{"formula": "AgCuO", "sg": "Cmme, #67", "xc": "PBEsol", "unit-cell parameter a [Å]": 5.931, "b lattice parameter [Å]": 7.558, "cell parameter along the c axis [Å]": 3.918, "density ρ [g/cm3]": 7.087, "⟨dNN⟩ [Å]": 1.907}
{"formula": "Ge3SiO8", "sg": "P2, #3", "case": "under biaxial strain of -2.25% in the (100) plane", "xc": "PBEsol", "calculated electronic band gap [eV]": 3.03}
{"formula": "MoSSe", "sg": "P-6m2", "case": "at 2 GPa", "xc": "MS2", "calculated lowest direct band-gap energy E_dir [eV]": 0.946}
{"formula": "B2 AuZn", "sg": "Pm-3m", "xc": "LDA", "elastic constant C44 [GPa]": 59.44, "VRH Poisson's ratio": 0.419, "experimental value": "C44 54.52 GPa (single crystal, ultrasonic pulse echo)"}